Calculated properties

RuPtGa2 (Fm-3m, #225) / r²SCAN / formation energy per atom -0.47 eV atom⁻¹
Na2Cu4OSe2 (I4/mmm, #139) / r2SCAN+rVV10 / ρ_calc 5.42 g/cm^3 / cohesion energy 3.56 eV atom⁻¹ / N(E_F) 0.16 per eV per atom
B3AsS6 (R3) / r²SCAN / mean atomic volume 28.6 Å^3/atom
FePSe (P2_1/c, #14) / HSE06 / calculated bandgap energy 0.95 eV
Fe2HfN3 (R3m) / r²SCAN / calculated bandgap energy 0.00 eV
Ag2CdSiPo4 (I-4, #82) / r2SCAN+rVV10 / mean atomic volume 34.2 Å^3/atom
Ti3O4 (I-43d) / PBE / formation energy per atom -2.42 eV atom⁻¹
CaAlTeI2 (P3m1, #156), spin-restricted / r2SCAN+rVV10 / mean atomic volume 36.0 Å^3/atom
VCo3Ni (Cm), double counting: fixed, kelvin: 600 / PBEsol+DMFT at 600 K with a fixed double counting / smaller of the magnetic-ion shares of the valence and conduction band edge states in DMFT, taken as 0 when no gap exists or a wide band sets it 0.0 %
Li6Mg2Mn3O8 (C2) / r²SCAN / calculated bandgap energy 2.18 eV
Gd2MgZn (Fm-3m) / r²SCAN / total magnetic moment per atom 3.92 Bohr magnetons per atom
YbZnSi (P63/mmc) / r²SCAN / ρ_calc 7.59 g/cm^3 / energy above the convex hull of competing phases -54 meV per atom / cohesion energy 3.31 eV atom⁻¹ / N(E_F) 0.53 per eV per atom
belloite (Cu(OH)Cl) / HSE06 / calculated bandgap energy 3.31 eV [expt.: optical gap = 2.4 eV (roughly, taking the absorption edge as indirect, at room temperature, by optical absorption, on a powder)]
USi (Pnma) / r²SCAN / maximum local magnetic moment 2.56 μ_B / magnetization 0.90 T / absolute value of the spin polarization at E_F 39 % / energy by which FM order is favored over the best competing order 16 meV per magnetic atom
L12 trititanium aluminide / r²SCAN / mean atomic volume 16.5 Å^3/atom [expt.: Ti3Al (P63/mmc): volume = 16.72 Å³/atom (300 K, diffraction)]
Zr3Be5Zn (R32) / r²SCAN / mean atomic volume 14.2 Å^3/atom